Simulation summary

## layered hexagonal MgMoN2, -1.5% biaxial strain in the (10-10) plane
optB88-vdW results
volume: 9.5 Å³ per atom
expt.: unstrained MgMoN2 (P63/mmc): volume 9.68 Å³/atom (298 K, diffraction)

## ordered In0.25Ga0.75P0.75Sb0.25 (space group Pm)
PBEsol results
lowest zone-center optical phonon frequency (negative if imaginary): 42.47 cm-1

## C (space group Fd-3m), +3.38% shear strain between [001] and [110]
r2SCAN+D3(BJ)-ATM results
lowest zone-center optical phonon frequency (negative if imaginary): 1281 cm-1
mean electronic dielectric constant ε∞: 5.804
mean long-wavelength refractive index: 2.409
expt.: unstrained C (diamond, Fd-3m): electronic permittivity 5.66 (square of optical refractive index), refractive index 2.419 (visible)

## ordered CdGe0.5Si0.5As1.5P0.5 (space group P1)
PBEsol results
electron band mass: 0.04 m0